When β-SiC is calculated with DFT-PBEsol, the hole effective mass m$_h$* harmonically averaged over directions is 0.492 m_e. Experimentally, it has a hole mass of 0.45 m_e (3C). When sinoite (Si$_2$N$_2$O) is calculated with DFT-PBEsol, the hole effective mass m$_h$* harmonically averaged over directions is 2.344 m_e. We ran DFT-PBEsol on rock-salt MgSe [Fm-3m] and found that its hole effective mass m$_h$* harmonically averaged over directions is 0.343 m_e. We ran r²SCAN+rVV10 on trigonal In$_2$AlP$_2$As [#156] and found that its hole effective mass m$_h$* harmonically averaged over directions is 0.212 m_e. When zinc-blende GaP [F-43m] (+0.75% biaxial strain in the (001) plane) is calculated with DFT-PBEsol, the hole effective mass m$_h$* harmonically averaged over directions is 0.200 m_e, the VRH shear modulus G is 52.31 GPa, the Young's modulus (Voigt–Reuss–Hill average) is 129.3 GPa, the energy relative to the unstrained structure is 0.950 meV per atom and the mean biaxial stress (tension positive) is 1.034 GPa. In experiments on unstrained GaP (F-43m), the hole mass is 0.5 m_e (298 K), the shear modulus is 55.3 GPa (isotropic average of measured elastic constants) and the Young's modulus is 142 GPa. We ran TASK on 2H-LiNbS$_2$ (external pressure of 6 GPa) and found that its hole effective mass m$_h$* harmonically averaged over directions is 0.480 m_e. We ran DFT-PBE on tetragonal TiSiO$_4$ [#82] (keeping the GeSiO$_4$ lattice) (remark: doubtful) and found that its hole effective mass m$_h$* harmonically averaged over directions is 4.606 m_e. When tetragonal ScInN$_2$ [#115] (biaxially strained by -0.5% in the (001) plane) is calculated with optB88-vdW, the hole effective mass m$_h$* harmonically averaged over directions is 1.074 m_e. When trigonal SrGaSiH [#156] (under biaxial strain of +2% in the (0001) plane, other dimensions fixed) is calculated with DFT-PBEsol (remark: doubtful: the gap is so narrow that the bands may be inverted), the hole effective mass m$_h$* harmonically averaged over directions is 0.566 m_e. We ran DFT (LDA) on quartz (SiO$_2$) [#152] (remark: doubtful) and found that its hole effective mass m$_h$* harmonically averaged over directions is 3.402 m_e. We ran DFT (LDA) on orthorhombic Rb$_6$TeSe$_2$ [#71] (remark: doubtful) and found that its hole effective mass m$_h$* harmonically averaged over directions is 2.082 m_e. We ran DFT (LDA) on tetragonal PbBrCl [#129] and found that its hole effective mass m$_h$* harmonically averaged over directions is 0.679 m_e.